- KYS2 (space group R-3m), -1.5% uniaxial strain along [1-100]: PBE (remark: without LO-TO splitting) highest zone-center phonon frequency 267 cm-1
- AlSb (space group F-43m): PBE (remark: without LO-TO splitting) highest zone-center phonon frequency 305 cm-1; vs experimental value: highest zone-centre phonon = 319 cm⁻¹ (infrared reststrahlen reflectivity)